* Rb$_{2}$HgTe$_{2}$ (C2/m): GW (G0W0@r2SCAN) calculated band-gap energy 3.29 eV
* Tl4SnSe3 (I4/mcm): hybrid DFT (HSE06) calculated band-gap energy 0.00 eV
* CsNbN$_{2}$ (I$\bar{4}$2d): hybrid DFT (HSE06) calculated band-gap energy 2.67 eV
* NaBa2(HF2)F4 (C2/m): DFT (r2SCAN) calculated band-gap energy 7.37 eV
* Zn$_{2}$PI (P$\bar{4}$m2): hybrid DFT (HSE06) calculated band-gap energy 1.98 eV
* Ba2ZrTiO6 (Fm-3m): hybrid DFT (HSE06) calculated band-gap energy 3.87 eV [experiment: Ba2ZrTiO6 (alloy, Pm-3m): band gap = 3.3 eV (diffuse reflectance)]
* rock-salt NaBr (Fm-3m): r2SCAN+rVV10 calculated band-gap energy 4.99 eV [experiment: band gap = 7.1 eV]
* K2NiF4-type Rb2MgF4 (I4/mmm): DFT (r2SCAN) calculated band-gap energy 7.24 eV
* NaMgBeF$_{5}$ (C2/c): hybrid DFT (HSE06) calculated band-gap energy 9.52 eV
* Sr$_{2}$LaTaO$_{6}$ (P2$_{1}$/c): DD-r2SCANH with spin-orbit coupling calculated band-gap energy 6.32 eV
* Cs2PbF4 (I4/mmm): DFT (r2SCAN) calculated band-gap energy 3.83 eV
* RbGeCl3 (P213): hybrid DFT (HSE06) calculated band-gap energy 4.69 eV [experiment: RbGeCl3 (P21/m): optical gap = 3.9 eV (powder, UV-visible absorption edge)]
* HfBCl (R3m): r2SCAN+rVV10 calculated band-gap energy 0.00 eV
* InAlSb2 (R3m), start: r²SCAN: GW (G0W0@r2SCAN) calculated band-gap energy 1.30 eV
* Cs$_{3}$LaI$_{4}$Br$_{2}$ (P4$_{2}$/m): DD-r2SCANH with spin-orbit coupling calculated band-gap energy 5.52 eV
* NiGeSe (P21/c): hybrid DFT (HSE06) calculated band-gap energy 0.00 eV
* YAgZnAsP (P3m1): DFT (r2SCAN) calculated band-gap energy 0.66 eV
* K$_{4}$MgI$_{6}$ (Im$\bar{3}$m): DD-r2SCANH with spin-orbit coupling calculated band-gap energy 5.80 eV
* B1 silver monobromide: hybrid DFT (HSE06) calculated band-gap energy 2.02 eV [experiment: band gap = 2.5 eV (powder, UV-vis diffuse reflectance)]
* Ga$_{2}$(CN$_{2}$)$_{3}$ (R$\bar{3}$c): hybrid DFT (HSE06) calculated band-gap energy 3.06 eV
* stannous sulfide (SnS) (R3m): hybrid DFT (HSE06) calculated band-gap energy 0.27 eV [experiment: SnS (Pnma): band gap = 1.1 eV]
* LiLa$_{2}$SbO$_{6}$ (P2$_{1}$/c): DD-r2SCANH with spin-orbit coupling calculated band-gap energy 7.13 eV
* InGa$_{2}$P$_{4}$H$_{3}$ (Cmc2$_{1}$): hybrid DFT (HSE06) calculated band-gap energy 2.26 eV
* NaAuTe (Pnma): HSE06 with spin-orbit coupling calculated band-gap energy 1.57 eV
* Cd$_{2}$PCl (I$\bar{4}$2d): DD-r2SCANH with spin-orbit coupling calculated band-gap energy 2.42 eV
* Cs$_{2}$SnBi$_{2}$ (Ibam): G0W0 with spin-orbit coupling calculated band-gap energy 0.88 eV
* La$_{4}$Pt$_{3}$ (R$\bar{3}$c), ISPIN = 1: DFT (r2SCAN) calculated band-gap energy 0.00 eV
* CsHBr$_{2}$ (I4/mcm): r2SCAN+rVV10 calculated band-gap energy 5.23 eV
* LiScCu$_{2}$Sb$_{2}$ (P$\bar{4}$m2): hybrid DFT (HSE06) calculated band-gap energy 0.00 eV
* PbCl2 (Fm-3m): hybrid DFT (HSE06) calculated band-gap energy 4.39 eV [experiment: PbCl2 (orthorhombic, Pnma): band gap = 4.86 eV (5 K, from n=1 and n=2 excitons, assumed hydrogenic, exciton series)]
* BNH2 (Cmc21): hybrid DFT (HSE06) calculated band-gap energy 6.81 eV
* calcium metaphosphate (CaP$_{2}$O$_{6}$) (C2/c): hybrid DFT (HSE06) calculated band-gap energy 7.72 eV